PBE+D3 predicts that a two-dimensional structure of GaS (gallium monosulfide) has a conduction band minimum below the vacuum level of 4.00 eV.
DFT-LDA gives MnNPV in Cc (biaxially strained by +0.8% in the (001) plane) (remark: doubtful: the average over energy may be far from the value at the Fermi level itself, and can even change the other way) a DOS near E_F (about ±0.4 eV) of 0.771 states/eV per atom.
PET-OMat-S (machine-learned potential) predicts that anatase-type ZrO2 in I41/amd (+3% biaxial strain in the (001) plane, other dimensions held) has an energy relative to the unstrained structure of 31.18 meV/atom and a mean in-plane normal stress in the tension-positive convention of 10.61 GPa.
MACE-MPA-0 (machine-learned potential) predicts that Ga3Ni2 intermetallic in P-3m1 has a volume per atom of 14.2 Å³ per atom. When Ga3Ni2 (P-3m1) is measured, the volume is 13.89 Å³/atom (diffraction).
EAM (force field) gives Co2PdNi2 intermetallic in R-3m an elastic stiffness c44 of 58.08 GPa, a ν_H of 0.335, a speed of sound (longitudinal, polycrystalline) of 5.200 km s⁻¹, a transverse wave speed c_T in a polycrystalline solid of 2.592 km s⁻¹ and a Debye temperature (elastic) of 378.7 K.
vdW-DF-C09 predicts that GeO6Zr2 in C222 has an effective mass of electrons of 0.67 mₑ.
DFT (PBE) predicts that PbCuPF in P4/mmm has a DOS near E_F (about ±0.2 eV) of 0.235 states/eV per atom, an average Fermi velocity of 9.246 10⁵ m/s, an arithmetic mean of the Voigt and Reuss shear moduli of 26.21 GPa, an aggregate Young's modulus Y (VRH) of 67.69 GPa, an elastic stiffness c11 of 62.28 GPa and an elastic stiffness c12 of 27.69 GPa.
rev-vdW-DF2 predicts that GeMo2PbTe6 in R3 (biaxially strained by +3% in the (0001) plane) has a magnetic moment of 0.41 μB/atom.
DFT-LDA gives ordered Sn0.25Ge0.75 in P3m1 (biaxially strained by +1.6% in the (0001) plane) a volume per atom of 25.2 Å³ per atom.
DFT (PBE) gives AlAsGa2N2 in P3m1 (+3.6% axial strain in the [11-20] direction) a volume per atom of 15.1 Å³ per atom.
DFT-LDA predicts that the titanium vanadium oxide TiVO4 in P2_1/c has an E_f of -3.08 eV per atom.
RPBE predicts that the platinum copper germanide PtCuGe2 in Pnnm has a DOS near E_F (about ±0.2 eV) of 0.355 states/eV per atom.
r2SCAN meta-GGA gives CMoNRu in P3m1 a volume per atom of 10.1 Å³ per atom.
r2SCAN meta-GGA predicts that the lead calcium molybdenum oxide Pb2CaMoO6 in Fm-3m has an E_f of -2.02 eV per atom.
r2SCAN+D3(BJ)-ATM gives LuNaSSe in I4_1md (+1.5% axial strain in the [110] direction) a softest optical mode frequency at q = 0 (negative if unstable) of 59.82 cm⁻¹, an ε_∞ (isotropic average) of 5.594 and a static refractive index n(0) averaged over directions of 2.365.
r2SCAN meta-GGA predicts that CuH2NaS2 in Pccm has a volume per atom of 16.3 Å³ per atom.